In experiments on undoped Al2Ru (Fddd), the band gap is 0.3 eV (polycrystal, 95% dense, Arrhenius fit of resistivity above 500 K). According to HSE06, a Ga_{Al} center in C54 Al₂Ru (1 in 32) has a calculated width of the largest electronic gap close to EF of 0.591 eV and a calculated E_gap (HOMO-LUMO) of 0.591 eV. At the optB88-vdW level, a neutral Ca interstitial in CaH2O2 (P-3m1) (45-atom cell) shows a calculated width of the largest electronic gap close to EF of 3.873 eV and a calculated E_gap (HOMO-LUMO) of 0.657 eV. At the HSE03 level, Al₅InSb₆ (Pm, no. 6) shows a calculated width of the largest electronic gap close to EF of 1.467 eV and a calculated E_gap (HOMO-LUMO) of 1.467 eV. According to HSE06, a Hf_{Pt} center in pyrite PtN₂ (1 in 8) has a calculated width of the largest electronic gap close to EF of 1.682 eV and a calculated E_gap (HOMO-LUMO) of 1.682 eV. When GeSb4Te7 (amorphous) is measured, the optical gap is 0.5 eV (film, optical transmission). According to PBE0, hexagonal GeSb4Te7 (P-3m1) has a calculated width of the largest electronic gap close to EF of 0.936 eV and a calculated E_gap (HOMO-LUMO) of 0.936 eV. At the r2SCANh level, a neutral v_{O} center in CoCNO₂H₅Cl₂ (C2/c, no. 15) (48-atom cell) (remark: doubtful) shows a calculated width of the largest electronic gap close to EF of 2.678 eV and a calculated E_gap (HOMO-LUMO) of 2.678 eV. According to HSE06, a Br_{Cl} center in Tb₂Ba₃O₅Cl₂ (I4/mmm, no. 139) (1 in 4) (remark: doubtful) has a calculated width of the largest electronic gap close to EF of 3.740 eV. According to SCAN0, an As_{S} center (5-fold site) in ZrBa₆S₈ (Fm-3m, no. 225) (1 in 16) has a calculated width of the largest electronic gap close to EF of 1.990 eV, a calculated E_gap (HOMO-LUMO) of 0.000 eV, a total spin magnetic moment of the cell of 1 Bohr magnetons and a largest on-site spin moment of 0.378 Bohr magnetons. At the HSE06 level, Sb substituting for P in a sheet of AgP2VS6 (1 in 4) (remark: not the ground state) shows a calculated width of the largest electronic gap close to EF of 1.753 eV, a calculated E_gap (HOMO-LUMO) of 1.753 eV, a total spin magnetic moment of the cell of 4 Bohr magnetons and a largest on-site spin moment of 1.861 Bohr magnetons. At the rev-vdW-DF2 level, CaCsBr₃ (Cmcm, no. 63) shows a calculated width of the largest electronic gap close to EF of 4.220 eV and a calculated E_gap (HOMO-LUMO) of 4.220 eV. According to HSE06, an In_{Zn} center (next to 4 Te) in ordered ZnS₀.₂Te₀.₈ (Cm, no. 8) (1 in 25) has a calculated width of the largest electronic gap close to EF of 1.763 eV and a calculated E_gap (HOMO-LUMO) of 0.000 eV. According to vdW-DF-cx, ScZrTaO6 (P42nm) has a calculated width of the largest electronic gap close to EF of 3.315 eV and a calculated E_gap (HOMO-LUMO) of 3.315 eV. According to r2SCAN, a S_{O} center in PtNiO₃ (R-3, no. 148) (1 in 24) (remark: not the ground state) has a calculated width of the largest electronic gap close to EF of 1.147 eV and a calculated E_gap (HOMO-LUMO) of 1.147 eV. At the GW (G₀W₀@r2SCAN) level, Nb₂Cs₅S₄Cl₉ (Immm, no. 71) shows a calculated width of the largest electronic gap close to EF of 3.719 eV and a calculated E_gap (HOMO-LUMO) of 3.719 eV. According to HLE17, a Br_{Cl} center in Hg₃As₂Cl₂ (P-1, no. 2) (1 in 10) has a calculated width of the largest electronic gap close to EF of 1.252 eV and a calculated E_gap (HOMO-LUMO) of 1.252 eV. According to r2SCAN, Bi substituting for Ge in Ta2GeO6 (Cc) (1 in 4) has a calculated width of the largest electronic gap close to EF of 2.706 eV and a calculated E_gap (HOMO-LUMO) of 0.000 eV. According to evGW0@r2SCAN, a neutral P-on-Sb antisite (next to 4 Ga) in Ga3AlP2Sb2 (Pm) (32-atom cell) has a calculated width of the largest electronic gap close to EF of 0.719 eV and a calculated E_gap (HOMO-LUMO) of 0.719 eV. When FeSi2 (Cmce) is measured, the band gap is 0.87 eV (β, pseudo-direct, approximate). According to HSE06, FeSi₂ (Cmce, no. 64) has a calculated width of the largest electronic gap close to EF of 1.637 eV and a calculated E_gap (HOMO-LUMO) of 1.637 eV. At the HSE06+D3(BJ) level, HfSTe (P2₁/m, no. 11) shows a calculated width of the largest electronic gap close to EF of 0.309 eV and a calculated E_gap (HOMO-LUMO) of 0.309 eV. According to HSE06, a vanadium atom occupying a Sb lattice site in Sb₂Se₂Te (R-3m, no. 166) (1 in 14) has a calculated width of the largest electronic gap close to EF of 0.626 eV, a calculated E_gap (HOMO-LUMO) of 0.072 eV, a total spin magnetic moment of the cell of 2 Bohr magnetons and a largest on-site spin moment of 2.439 Bohr magnetons. Measurements on ZnS (P63mc) find a band gap of 3.85 eV (4H). According to HSE06, 4H-ZnS has a calculated width of the largest electronic gap close to EF of 3.423 eV and a calculated E_gap (HOMO-LUMO) of 3.423 eV. At the HSE06 level, RuBa₂H₆ (Fm-3m, no. 225) shows a calculated width of the largest electronic gap close to EF of 3.199 eV and a calculated E_gap (HOMO-LUMO) of 3.199 eV. In experiments on undoped TaLiO3 (R3c), the band gap is 4.53 eV (powder, diffuse reflectance). According to r2SCAN, a Te_{Ta} center in ferroelectric TaLiO₃ (25% Te) has a calculated width of the largest electronic gap close to EF of 2.191 eV and a calculated E_gap (HOMO-LUMO) of 0.044 eV. When undoped SnSrO3 (Pnma) is measured, the band gap is 4.0 eV (approximate value). At the HSE06 level, a S_{O} center (3-fold site) in SnSrO₃ (Imma, no. 74) (4.17% S) shows a calculated width of the largest electronic gap close to EF of 2.959 eV and a calculated E_gap (HOMO-LUMO) of 2.959 eV. In the lab, undoped ZnCu2GeS4 (stannite, I-42m) shows a band gap of 2.25 eV (300 K, direct). According to HSE06, an As_{Ge} center in stannite ZnCu₂GeS₄ (I-42m, no. 121) (1 in 5) has a calculated width of the largest electronic gap close to EF of 0.603 eV, a calculated E_gap (HOMO-LUMO) of 0.601 eV, a total spin magnetic moment of the cell of 1 Bohr magnetons and a largest on-site spin moment of 0.137 Bohr magnetons. According to DD-PBE0, a B_{Al} center (site 3 of 5) in Al₅Ga₂InP₈ (Pm, no. 6) (1 in 10) has a calculated width of the largest electronic gap close to EF of 1.967 eV and a calculated E_gap (HOMO-LUMO) of 1.967 eV. At the HSE06 level, WLuO₄Cl (P-1, no. 2) shows a calculated width of the largest electronic gap close to EF of 4.706 eV and a calculated E_gap (HOMO-LUMO) of 4.706 eV. At the HSE06 level, TlNaO (Pmmn, no. 59) shows a calculated width of the largest electronic gap close to EF of 1.301 eV and a calculated E_gap (HOMO-LUMO) of 1.301 eV. At the PBEsol level, a Te_{S} center (next to 3 Zr) in a sheet of ordered Hf₀.₂₅Zr₀.₇₅S₂ (1 in 24) shows a calculated width of the largest electronic gap close to EF of 0.783 eV and a calculated E_gap (HOMO-LUMO) of 0.783 eV. According to HSE06, a neutral v_{O} center (next to 1 Cd and 5 Mg) in ZnCd₄Mg₃O₈ (Pmm2, no. 25) (32-atom cell) has a calculated width of the largest electronic gap close to EF of 0.785 eV and a calculated E_gap (HOMO-LUMO) of 0.785 eV. As measured, Fe2O3 (α, R-3c) has a band gap of 2.2 eV (pure) and an ordered moment of 4.9 μB (for Fe). At the M08-SO level, Rh2O3(II)-type Fe2O3 (Pbcn) shows a calculated width of the largest electronic gap close to EF of 6.138 eV, a calculated E_gap (HOMO-LUMO) of 6.138 eV and a largest on-site spin moment of 4.392 Bohr magnetons. According to HSE06, an I_{Te} center (site 3 of 4) in Zn₃Hg₂SeTe₄ (Cm, no. 8) (1 in 12) has a calculated width of the largest electronic gap close to EF of 0.399 eV and a calculated E_gap (HOMO-LUMO) of 0.000 eV.